DFT results

When K₃Ag₄Te₄ (Pbam, #55) is calculated with r2SCAN+rVV10, the volume per atom is 30.7 A^3/atom.

When VAu₇ (Fm-3m, #225) is calculated with r2SCAN+rVV10, the volume per atom is 17.1 A^3/atom.

When Ti₈C₇N (Fm-3m, #225) is calculated with DFT (r2SCAN), the volume per atom is 10.0 A^3/atom.

When SrAu3In3 (Pmmn) is calculated with r2SCAN+rVV10, the volume per atom is 23.0 A^3/atom.

We ran r2SCAN+rVV10 on ordered PtSe₀.₅S₀.₅ (P-4m2, #115) and found that its volume per atom is 19.9 A^3/atom.

When TiCd (P4/nmm, #129) is calculated with DFT-PBEsol, the volume per atom is 18.2 A^3/atom. In the lab, it shows a volume of 18.88 Å³/atom (diffraction).

When Ag₂ZnGeTe₄ (I-4, #82) is calculated with DFT (r2SCAN), the volume per atom is 30.5 A^3/atom.

When ZrSnO₄ (I4₁/a, #88) is calculated with r2SCAN+rVV10, the volume per atom is 11.4 A^3/atom.

When Zn₂SnGeP₄ (I-4, #82) is calculated with DFT (r2SCAN), the volume per atom is 21.2 A^3/atom.

When Al₃₂B (Pm-3m, #221) (spin-unpolarized) is calculated with DFT (r2SCAN), the volume per atom is 15.7 A^3/atom.

When Nb₃MoSe₈ (Pm, #6) is calculated with r2SCAN+rVV10, the volume per atom is 21.9 A^3/atom.

We ran DFT (r2SCAN) on Ag₂MgSiSe₃S (Cm, #8) and found that its volume per atom is 24.2 A^3/atom.